Simulation summary

RhNiCu4 [#123] by GGA-PBEsol => volume per atom 11.6 A^3/atom
TaMoS2Se2 [Pmc21] by r2SCAN+D3(BJ) => volume per atom 20.2 A^3/atom
K2SnBr4 [C2/m] by HSE => volume per atom 36.4 A^3/atom
Sr6Te3S2Se [#5] by GGA-PBEsol => volume per atom 31.8 A^3/atom
K2BF6 [#8] by GGA-PBEsol => volume per atom 15.0 A^3/atom
Hf6MnVN2 [Amm2] by HSE => volume per atom 17.0 A^3/atom
CoPdNi4B2 [#6] by SevenNet-l3i5 (machine-learned potential) => volume per atom 9.9 A^3/atom
ScHOSe [#11] by MACE-MPA-0+D3(BJ) (machine-learned potential) => volume per atom 14.0 A^3/atom
IrPtGe4 [I41/amd] by PET-OMAD-S (machine-learned potential) => volume per atom 17.4 A^3/atom
SnGeTe3 [#46] by LDA => volume per atom 30.7 A^3/atom
HfPtSi [#62] by r²SCAN => volume per atom 16.0 A^3/atom [experiment: volume 15.91 Å³/atom (diffraction)]
SiSbSe3 [#148] by HSE06+D3 => volume per atom 26.7 A^3/atom
In3GaAl4N6P2 [#8] by PET-OMAD-S (machine-learned potential) => volume per atom 14.4 A^3/atom
NiAuSn4 [#14] by SevenNet-l3i5 (machine-learned potential) => volume per atom 23.1 A^3/atom
TaTiW4Re8 [Amm2] by GGA-PBEsol => volume per atom 15.2 A^3/atom
NiMoO4 [#63] by PET-OMat-S (machine-learned potential) => volume per atom 13.2 A^3/atom
Al5AsP3Sb [#8] by MACE-MPA-0 (machine-learned potential) => volume per atom 22.7 A^3/atom
In3AlGaP5 [#6] by GGA-PBEsol => volume per atom 23.3 A^3/atom
Y2PdPtGa4Al8 [#139] by r²SCAN => volume per atom 18.1 A^3/atom
RbCsAu4As2 [#22] by r2SCAN+rVV10 => volume per atom 33.4 A^3/atom
Ba2BiSbO6 [#12] by SevenNet-0+D3(BJ) (machine-learned potential) => volume per atom 15.9 A^3/atom [experiment: volume 15.54 Å³/atom (diffraction)]
GeGaBiSe [P3m1] by r2SCAN+D3(BJ) => volume per atom 28.1 A^3/atom
NbRuAu [Cmcm] by GGA-PBEsol => volume per atom 16.0 A^3/atom
MAX-phase Nb2GaC by GGA-PBEsol => volume per atom 14.2 A^3/atom
KLiNb2O6 [#146] by HSE (remark: doubtful) => volume per atom 12.6 A^3/atom
K5AuI4 [#139] by GGA-PBEsol => volume per atom 41.8 A^3/atom
Al4Se5S [#8] by rVV10 => volume per atom 23.1 A^3/atom
Bi2Sb4O8BrCl [#139] by TPSS => volume per atom 16.6 A^3/atom
GaB4As2P2Sb [#1] by HSE => volume per atom 15.0 A^3/atom
BaPd2Ga [#194] by MACE-MPA-0 (machine-learned potential) => volume per atom 24.4 A^3/atom
LuPd4 [#87] by r²SCAN => volume per atom 16.4 A^3/atom
ScNiSn [#216] by r²SCAN => volume per atom 19.3 A^3/atom [experiment: ScNiSn (Pnma): volume 18.03 Å³/atom (diffraction)]